Computed values

formula  space group  system  functional  computed bandgap [eV]  observed
VMo2S5Se  P3m1  on the lattice of WMo2S5Se  LDA  0.00  -
Rb2PdAsP  P21/m  -2.4% equibiaxial strain in (001)  HSE06  1.64  -
InGaSe2Te  Cm  -2.25% equibiaxial strain in (001)  optPBE-vdW  0.00  -
WMoRhCu  Pmmm  keeping the WMoRhPt lattice  HSE06  0.00  -
Au4Sn3GeAs4  P1  -  HSE06  0.34  -
Ca3AlO  Pm-3m  +0.5% uniaxial strain along [110]  HSE06  0.00  -
WNbCSi  Pmm2  -  HSE06  0.00  -
CsRbLi2S2  P4mm  -  r2SCAN+D3(BJ)  3.29  -
SiP  P-3m1  +0.5% biaxial strain in the (0001) plane  r2SCAN50  3.03  unstrained SiP (Cmc21): band gap 1.71 eV
TiHfB2  Amm2  -  vdW-DF-cx  0.00  -
TaNbCr4  F-43m  -  HSE06  0.00  -
K2BaTa2O7  I4/mmm  on the lattice of K2SrTa2O7  HSE06  3.53  -
ScNb2B4  Immm  -  HSE06  0.00  -
barium hexafluoroiridate(IV)  R-3m  +0.75% equibiaxial strain in (11-20)  v2-sregTM  0.00  -
Ge3N2  R-3m  -  HISS  0.00  -
wurtzite indium antimonide  P63mc  under biaxial strain of -4.5% in the (0001) plane, other dimensions fixed  B3PW91  0.85  unstrained InSb (ZnS type, F-43m): band gap 0.17 eV (298 K)